GGA-PBE gives In₂Sc₂BiYN₆ (C2) (at 2 GPa) an a of 5.856 angstrom, a unit-cell edge length b of 10.03 angstrom, a cell parameter along the c axis of 5.847 angstrom, a density ρ of 7.238 g/cm³, an average nearest-neighbor distance ⟨dNN⟩ of 2.287 angstrom and an average of the 4 shortest interatomic distances from the Bi site of 2.456 angstrom.

MACE-MPA-0 (machine-learned potential) gives 4H-Ge (P63/mmc) (+1.5% biaxial strain in the (10-10) plane) a lowest optical phonon frequency at Γ (imaginary shown as negative) of 57.05 cm⁻¹.

r²SCAN predicts that ordered In₀.₄Al₀.₆P₀.₄As₀.₆ (R3m) has a volume of 24.0 Å³/atom.

PBE+D3(BJ) gives AlCuOSe (R3m) an a of 3.079 angstrom, a cell parameter along the c axis of 21.55 angstrom, a density ρ of 5.221 g/cm³ and an average nearest-neighbor distance ⟨dNN⟩ of 2.186 angstrom.

BLYP gives PbVO2S (P4/mmm) (at 6 GPa) an electronic density of states near the Fermi level (within about 0.2 eV) of 0.320 states/eV per atom, a spin polarisation of the electronic states near the Fermi level of 71.95 % and a largest single-site spin moment (m_max) of 1.016 μB.

optB88-vdW gives S₃O₄ (Pmmm) (remark: doubtful) an electronic density of states near the Fermi level (within about 0.4 eV) of 0.445 states/eV per atom.

Stillinger-Weber (force field) gives cubic ZnS (+2% biaxial strain in the (001) plane) an elastic strain energy of 4.018 meV/atom and a mean in-plane stress σ∥ (positive = tensile) of 1.651 GPa.

As measured, MgIn2S4 (Fd-3m) has a volume of 21.80 Å³/atom (diffraction). GGA-PBEsol gives MgIn2S4 (Fd-3m) a volume of 22.2 Å³/atom.

DFT-LDA gives TaRuBa₂O₆ (P4/mmm) (+3.6% biaxial strain in the (001) plane) a magnetic moment per atom of 0.12 Bohr magnetons per atom.

GGA-PBE gives H2PbFe2As2O10 (C2/m) (-2% biaxial strain in the (100) plane) a distance from As to its farthest first-shell neighbor of 1.769 angstrom and a lattice strain perpendicular to the (100) planes of 1.514 %.

GGA-PBEsol gives a two-dimensional (2D) nanosheet of SnO (+4% biaxial strain in its plane) an E_vac − E_CBM of 2.81 eV.

As measured, CuSiO3 (R-3) at ambient pressure has a volume of 15.50 Å³/atom (diffraction). PBE+D3(BJ) gives CuSiO₃ (Pmn2₁) (at 1 GPa) a volume of 11.9 Å³/atom.

GGA-PBEsol predicts that wurtzite LiF (P63mc) (+1% biaxial strain in the (0001) plane) has a lattice strain perpendicular to the (0001) planes of -1.458 %.

SevenNet-0 (machine-learned potential) predicts that ordered In₀.₅Ga₀.₅P₀.₅As₀.₅ (I2₁2₁2₁) (-0.5% uniaxial strain along [010]) has a volume of 24.8 Å³/atom.

r²SCAN gives V₂Ti₂Bi₂O₁₁ (P1) a magnetic moment per atom of 0.12 Bohr magnetons per atom.

DFT-LDA gives HfSi3C2Ge2 (P3m1) (remark: doubtful: it includes the strain energy of another functional's geometry) a ΔHf of 0.09 eV/atom.